First-principles data

PtAu3 (R-3m, rhombohedral) by the learned potential PET-MAD, at its own relaxed structure and not DFT's -> volume, as a learned potential alone relaxes it 17.03 Å³ per atom, formation energy, as a learned potential alone relaxes it 0.016 eV per atom, energy above rivals, as a learned potential alone relaxes it 16 meV per atom
ZrOs2 (P63/mmc) by DFT-PBE -> density 15.40 g/cm³, cohesive energy 8.06 eV/atom, states at Fermi level 0.85 per eV per atom
Li2FeN (P6/mmm, hexagonal) by DFT-PBE -> largest atomic moment 2.19 μB, magnetisation 0.00 T, size of the spin polarisation at Fermi level 0.0 %, lead of parallel spins over the best other order -285 meV per magnetic atom
UVN2 (Pnma, orthorhombic) by DFT-r2SCAN -> density 11.42 g/cm³, energy above competing phases -30 meV/atom, cohesive energy 6.41 eV/atom, states at Fermi level 0.64 per eV per atom
MoO3-II (P21/m) by DFT-r2SCAN -> density 4.60 g/cm³, energy above competing phases 28 meV/atom, cohesive energy 5.58 eV/atom; vs experimental value: MoO3 (orthorhombic, Pnma): density = 4.69 g/cm³, cohesive energy = 2136 kJ/mol (atomization energy at 0 K)
Co2(PO4)Cl (I41/amd, tetragonal) by r²SCAN+U+rVV10 -> largest atomic moment 2.60 μB, magnetisation 0.00 T, lead of parallel spins over the best other order -24 meV per magnetic atom
CsAu2P (P4/nmm) by r²SCAN+rVV10 -> density 8.15 g/cm³, cohesive energy 3.42 eV/atom
MnFe2O3(OH)3 (Pmn21, orthorhombic), element: Mn by PBEsol+U+V -> mean U by linear response 7.16 eV, mean V to the ligands by linear response 1.02 eV, d share of the valence-band top by PBEsol+U+V 25 %
TlFe3Te3 (P63/m) by r²SCAN+rVV10 -> net moment 1.01 μB/atom
Be4GaNTe4 (I-4) by DFT-r2SCAN -> bulk modulus 66 GPa
Prussian blue analogue CdPd(CN)6 by DFT-r2SCAN -> volume 23.6 Å³/atom
Mg(PO2F2)2·2H2O (P-1, triclinic) by DFT-r2SCAN -> electronic permittivity by r2SCAN 2.11
LiAgFeF6 (Pc) by DFT-r2SCAN -> volume 12.2 Å³/atom
Li2CaSiO4 (I-42m), compare: mixture by DFT-PBE -> volume in PBE 10.60 Å³ per atom, formation energy in PBE -2.679 eV per atom; vs experimental value: volume = 10.33 Å³/atom (diffraction)
Cs2Cu4ClF11 (P2/c, monoclinic) by DFT-r2SCAN -> largest altermagnetic splitting 0.10 eV, mean altermagnetic splitting 0.018 eV, lead of the best altermagnetic order over the best other 7.1 meV per magnetic atom
NaGd(SO4)2·H2O (P3221, trigonal) by r²SCAN+rVV10 -> energy of formation -2.04 eV/atom
Cs2PbSn (Cmm2, orthorhombic) by DFT-r2SCAN -> density 4.63 g/cm³, energy above competing phases 168 meV/atom, cohesive energy 2.11 eV/atom
TlCuCdTe2 (I-4m2, tetragonal) by r²SCAN+rVV10 -> bulk modulus 34 GPa
KTbTe4 (P4/nbm, tetragonal) by DFT-PBE -> energy of formation -0.94 eV/atom
V3Ni (Pm-3n, cubic), no spin by DFT-r2SCAN -> density 7.05 g/cm³, cohesive energy 4.83 eV/atom, states at Fermi level 1.245 per eV per atom
Tl2PbHgF6 (R3, rhombohedral) by r²SCAN+rVV10 -> shear modulus 9 GPa, Young's modulus 26 GPa
TlScSe2 (R-3m) by HSEsol -> calculated band gap 0.88 eV
CsK2Sb (Fm-3m) by AFQMC on cohesion (against r²SCAN) -> correction by AFQMC to the cohesive energy 0.05 eV per atom
Li7Si2NO10 (Cm, monoclinic) by DFT-r2SCAN -> volume 9.3 Å³/atom
BaSrH3Cl (P3m1, trigonal) by G0W0 from r²SCAN -> calculated excess of the least direct gap over the band gap by G0W0, before the exciton 0.18 eV
Sm7Hg6Si2 (Cmmm, orthorhombic) by DFT-r2SCAN -> density 9.99 g/cm³, energy above competing phases 28 meV/atom, states at Fermi level 0.86 per eV per atom
RbNaCd3O4 (Cm, monoclinic) by DFT-r2SCAN -> volume 17.0 Å³/atom
LuCu3S3 (C2/m, monoclinic) by DFT-PBE -> energy of formation -0.79 eV/atom
half-Heusler TiPtSn (F-43m, cubic) by DFT-r2SCAN -> density 10.14 g/cm³, energy above competing phases -260 meV/atom, cohesive energy 5.48 eV/atom
NaMgSb (F-43m, cubic) by DFT-HSE06 -> calculated least direct gap 1.80 eV
IrTeI (F-43m, cubic) by r²SCAN+rVV10 -> shear modulus 20 GPa, Young's modulus 51 GPa
YBiTe3 (P3m1, trigonal) by r²SCAN with spin-orbit coupling -> band gap by r2SCAN with spin-orbit coupling 0.06 eV